Simulation summary

NiAs-type SnCu, under 3 GPa pressure / SevenNet-0 (machine-learned potential) / volume: 19 Å³/atom; vs measured: SnCu (P63/mmc) at ambient pressure: volume 19.33 Å³/atom (diffraction)
RhPtTi2 (P4/mmm) / SevenNet-l3i5 (machine-learned potential) / elastic constant C11: 189.6 GPa / elastic constant C12: 201.2 GPa / elastic constant C13: 169.9 GPa / elastic constant C33: 272.0 GPa / elastic constant C44: 48.81 GPa
Pt1 S2 Se2 Sn1 (Pm, no. 6), under 8 GPa pressure / PBE+D3(BJ) / volume: 19 Å³/atom
C1 Si3 (P3m1, no. 156), (0001) biaxial strain, ε∥ = +2.4%, ε⊥ = 0 / GFN1-xTB (tight binding) / density of states within about 0.4 eV of the Fermi level: 0.161 states/eV per atom / energy relative to the unstrained cell: 14.52 meV/atom / mean in-plane stress, positive in tension: 5.631 GPa
alpha-CsCl, (001) biaxial strain, ε∥ = +1.5%, ε⊥ = 0 / HSE06 hybrid DFT / calculated smallest direct gap: 6.503 eV; vs measured: unstrained CsCl (Pm-3m): band gap 8.1 eV
ordered Si0.5Ge0.5 (P6_3mc, no. 186), under biaxial strain of -3% in the (11-20) plane / SCAN / calculated band gap: 0.0 eV; vs measured: Si0.5Ge0.5 (alloy, amorphous): optical gap 1.43 eV (film, hydrogenated a-Si,Ge:H, about 50 at.% Ge, magnetron sputtered, Tauc plot)
In1 P1, under biaxial strain of -0.5% in the (001) plane / DFT (PBE) / volume: 26 Å³/atom; vs measured: unstrained In1 P1 (F-43m): volume 25.03 Å³/atom (diffraction)
Pd2Ag (Cmcm), at 8 GPa / PW91 / calculated band gap: 0.0 eV
Ge1 Hg1 N1 P1 (P-6m2, no. 187), with the lattice vectors of HgSiNP / r2SCAN+rVV10 (remark: doubtful) / mean Fermi velocity: 3.046 10⁵ m/s
Ga2AlAs3 (P63mc) / optB88-vdW / energy of formation: -0.4 eV/atom
O4 Si1 Ti1 (P2, no. 3), +1.5% axial strain in the [001] direction / DFT (PBEsol) / volume: 16 Å³/atom
kesterite Cu2ZnSnSe4, -3% axial strain in the [001] direction / PET-OMAD-S (machine-learned potential) / energy relative to the unstrained cell: 2.345 meV/atom / uniaxial stress, positive in tension: -1.056 GPa
C4 Nb2 Ta1 W1 (Pmm2, no. 25) / DFT (PBEsol) / density of states within about 0.2 eV of the Fermi level: 0.633 states/eV per atom
4H-SiC, under biaxial strain of +2.4% in the (0001) plane / GW (G0W0 from PBE) / calculated band gap: 2.9 eV; vs measured: unstrained SiC (4H, P63mc): band gap 3.23 eV (300 K)
Hf3 S8 V1 (P2/m, no. 10) / PBE+D3(BJ) / net moment: 0.1 μB/atom
ordered Cd0.5Zn0.5CS3 (R-3, no. 148) / DFT (PBE) / hole mass (harmonic mean over directions): 0.877 m_e